Simulation summary

Within AFQMC on cohesion (against r2SCAN), BaZnO2 (barium zinc oxide) in P3121 is found to have a correction by AFQMC to the cohesive energy of -0.09 eV per atom.

half-Heusler HfNiSn in F-43m was studied in r²SCAN, where its net moment equals 0.00 μB/atom.

Within HSE, ZnB4O7 in Cmcm is found to have a calculated band gap of 7.74 eV.

TiTaC2 in R-3m was studied in r²SCAN, where its volume equals 10.7 Å³/atom.

K2Ag4S3 in C2/m was studied in HSE, where its calculated band gap equals 0.96 eV.

CsMo3Se3 in P63/m was studied in r²SCAN, where its energy of formation equals -0.87 eV/atom.

TiOF2 (titanyl fluoride) in P4/mmm was studied in r²SCAN, where its calculated band gap equals 2.58 eV. Experiment gives TiOF2 (cubic, Pm-3m) a band gap of 2.97 eV (powder, UV-Vis diffuse reflectance).

Within HSE, AgCdGaS3 in Cm is found to have a calculated least direct gap of 1.56 eV.

The (1 2 3) facet of Ag2MgGeO4 in I-4 was studied in r²SCAN (remark: may be polar), where its surface energy equals 1.05 J/m2.

Within r²SCAN, CaPtGe2 in Immm is found to have a net moment of 0.00 μB/atom.

TiMoRe2 in Fm-3m was studied in r²SCAN, where its bulk modulus equals 290 GPa.

Within HSE06+MBD (on r2SCAN+rVV10's structures), CS2O3F2 in P3121 (scheme: MBD, parts: molecules) is found to have a lattice energy in HSE06+MBD of 65.0 kJ/mol.

Within r²SCAN, TbPtIn5 in P4/mmm is found to have a logarithmic mean energy of the phonons that couple in r2SCAN of 9.5 meV, a London penetration depth without defects in r2SCAN of 42 nm, a coherence length without defects in r2SCAN of 3349 nm and a product of λ and the phonons' mean square energy in r2SCAN of 55 meV².

The (1 0 0) facet of SrAlSiN3 in P21 was studied in r²SCAN, where its surface energy equals 1.39 J/m2.

strontianite (strontium carbonate) was studied in diffusion Monte Carlo on cohesion (with LDA's fixed nodes), where its cohesive energy by diffusion Monte Carlo equals 6.03 eV per atom.

TaMn in Pm-3m was studied in r²SCAN, where its energy of formation equals -0.13 eV/atom.

Within r²SCAN, the (21-30) surface of Cu3In in P63/mmc is found to have a work function of 4.31 eV.

Within r2SCAN+rVV10, the (1 0 0) facet of CuScSe2 in Pnma is found to have a surface energy of 0.59 J/m2.

Zr3CuN in Cmcm was studied in r²SCAN, where its volume equals 16.6 Å³/atom.

wolframite-type magnesium wolframate was studied in G0W0@r2SCAN, before the exciton, where its calculated band gap by G0W0, before the exciton equals 5.41 eV.

Li4Ca(BO3)2 in Pnnm was studied in r²SCAN, where its shear modulus equals 38 GPa and its Young's modulus equals 101 GPa.

Sc3Sb2S in P-3m1 was studied in derived from r2SCAN and from the RPA on formation and cohesion (on r2SCAN's orbitals), where its disagreement between the RPA's formation energy and the functional's equals 0.058 eV per atom.

SiTe (silicon monotelluride) in Cmc21 was studied in r2SCAN+rVV10, where its energy of formation equals -0.02 eV/atom.

perovskite FeTiO3 in Pnma was studied in r2SCAN+U, where its bulk modulus equals 216 GPa. When FeTiO3 (ilmenite, R-3) is measured, the bulk modulus is 170 GPa (refined with K' = 8).

orthorhombic dineodymium trisulfide was studied in AMSET (on r2SCAN's bands), where its mobility of electrons in the cell equals 71.9 cm²/(V s) and its mobility of holes in the cell equals 23.9 cm²/(V s).

YFeAl in Imma was studied in r²SCAN, where its shear modulus equals 54.1 GPa and its Young's modulus equals 133 GPa.

Ga2AlN3 in Cmc21 was studied in HSE, where its calculated least direct gap equals 4.02 eV. As measured, Ga2AlN3 (alloy, P63mc) has a band gap of 4.09 eV (film, photoluminescence peak).

Na3ScCl6 in P21/c was studied in r2SCAN+rVV10, where its energy of formation equals -2.30 eV/atom.

Within r²SCAN, Ba (elemental barium) in Fm-3m is found to have a calculated band gap of 0.00 eV. When Ba (Im-3m) is measured, the band gap is 0 eV (a metal, no gap).

Within r2SCAN+rVV10, the (0 0 1) facet of Ag2ZnSnS4 (AZTS) in I-42m (remark: may be polar) is found to have a surface energy of 1.29 J/m2.

Within r²SCAN, the (10-10) facet of ZrTe (zirconium monotelluride) in P-6m2 is found to have a surface energy of 1.29 J/m2.

Within r²SCAN, the (3 1 2) facet of Zr2Si (dizirconium silicide) in I4/mcm is found to have a work function of 3.69 eV.